{"formula": "Zn2SiO4", "sg": "I-42d", "xc": "DFT-HSE06", "volume [Å³ per atom]": 11.4, "experimental value": "Zn2SiO4 (R-3): volume 12.46 Å³/atom (diffraction)"}
{"formula": "phosphorus (P)", "sg": "Amm2, #38", "xc": "r²SCAN+D4", "volume [Å³ per atom]": 21.4, "experimental value": "P (Cmce): volume 19.03 Å³/atom (293 K, diffraction)"}
{"formula": "TiGaSi", "sg": "Cmcm, #63", "case": "under 6 GPa", "xc": "DFT-HSE06", "volume [Å³ per atom]": 14.2}
{"formula": "SnGe2SiO8", "sg": "Immm", "xc": "DFT-HSE06", "volume [Å³ per atom]": 9.6}